Computed values

## Ba2LuPO6 in No. 225
MACE-MPA-0+D3(BJ) (machine-learned potential) results
remark: without LO-TO splitting
highest zone-center phonon: 666 cm-1

## Zn4Sn3GeN8 in No. 1, P = 5 GPa
HSE results
longest distance from Ge to its first shell of neighbours: 1.869 Å
change in volume: -2.915 %

## Pb2AlTaO6 in No. 225, biaxial ε_∥ = -3%, (001) plane
GGA-PBEsol results
remark: without LO-TO splitting
highest zone-center phonon: 891 cm-1

## ScNbO4 in No. 30
HSE results
lowest optical phonon at the zone centre (negative if imaginary): 156.9 cm⁻¹

## La2ScZrP4 in No. 10
r²SCAN results
mean distance from the La site to its 6 nearest neighbours: 2.958 Å

## Au3Ga2B in Pmm2
HSE results
volume: 16 Å³/atom

## Mg2Sc2Au4B in No. 139
PET-OMat-S (machine-learned potential) results
remark: without LO-TO splitting
highest zone-center phonon: 481 cm-1

## ZnPbSn2P3Sb in P1, +0.5% biaxial strain in the (100) plane
r²SCAN results
lowest optical phonon at the zone centre (negative if imaginary): 55.95 cm⁻¹

## LiPbF3 in R3m
MS1 results
formation energy: -2.5 eV/atom

## ScV2Ga4 in I4/mmm
GGA-PBEsol results
density of states within about 0.2 eV of the Fermi level: 0.521 states/eV per atom

## Tl2MgSiS4 in No. 121
GGA-PBEsol results
volume: 23 Å³/atom

## W3Si2 in No. 127
DFT-LDA results
density of states within about 0.2 eV of the Fermi level: 0.497 states/eV per atom

## ZrNbN2 in No. 12
r²SCAN results
calculated band gap: 0.0 eV

## Rb2VCl3F in No. 71, +2.4% uniaxial strain parallel to [001]
r2SCAN+D3(BJ) results
remark: not the ground state
largest spin moment on one atom: 2.394 μB
energy relative to the unstrained cell: 2.296 meV/atom
uniaxial stress, positive in tension: 1.174 GPa

## SrNiRuGe2 in No. 119, biaxial ε_∥ = +3%, (001) plane
LDA (VWN) results
density of states within about 0.2 eV of the Fermi level: 0.566 states/eV per atom

## Lu3ScSe3O4 in No. 38, with the lattice vectors of Lu3ScS3O4
GGA-PBEsol results
remark: doubtful: the k-mesh, or the interpolation on it, may be too coarse
static dielectric constant: 34

## La3BiAs2 in No. 71
PET-OMAD-S (machine-learned potential) results
remark: without LO-TO splitting
highest zone-center phonon: 137 cm-1

## Li2MgPbSe4 in No. 82
GGA-PBEsol results
hole mass (harmonic mean over directions): 0.573 m_e
shear modulus (Hill average): 10.79 GPa
Young's modulus (Hill average): 28.95 GPa
elastic constant C11: 36.76 GPa
elastic constant C12: 25.24 GPa

## SnGeSSe in No. 160
MACE-MPA-0 (machine-learned potential) results
volume: 25 Å³/atom

## Li2AgF3 in No. 71
vdW-DF3-opt1 results
volume: 11 Å³/atom

## HfPtSi in No. 216, +1% uniaxial strain parallel to [001]
HSE results
calculated smallest direct gap: 2.717 eV

## gamma-TaNO, -4.5% [001] uniaxial strain, lateral dimensions fixed
HISS+SOC results
calculated band gap: 4.1 eV
experiment: unstrained TaNO (C2/m): band gap 2.03 eV (powder, optical)

## Hf2Ti2O in P4/mmm
rSCAN results
density of states within about 0.2 eV of the Fermi level: 0.712 states/eV per atom

## Sn2TiS5Se in Cm
HLE16 results
remark: doubtful
electron effective mass: 1.62 m_e

## Ga2N in No. 166
GGA-PBEsol results
remark: without LO-TO splitting
highest zone-center phonon: 343 cm-1

## Cd2Al2Se5 in P-3m1
HSE06+D3 results
lowest optical phonon at the zone centre (negative if imaginary): 31.31 cm⁻¹

## Cu2ZnGeSe3Te in No. 8
PET-MAD-S 1.6 (machine-learned potential) results
elastic Debye temperature: 250.9 K

## CaSbO2Cl in No. 11, biaxial ε_∥ = +1%, (001) plane
GGA-PBEsol results
remark: without LO-TO splitting
highest zone-center phonon: 629 cm-1

## Ti2PdSi2 in No. 127
r²SCAN results
volume: 15 Å³/atom

## Ti2CN in No. 58, with the lattice vectors of Zr2CN
LDA (VWN) results
density of states within about 0.2 eV of the Fermi level: 0.439 states/eV per atom

## SnGeSTe in No. 160, biaxial ε_∥ = +1.6%, (0001) plane
evGW0@r2SCAN results
remark: doubtful: the gap is so narrow that the bands may be crossed or inverted
calculated smallest direct gap: 0.065 eV

## AgCuCdSiTe4 in No. 82, biaxial ε_∥ = -1%, (110) plane
HSE results
volume: 30 Å³/atom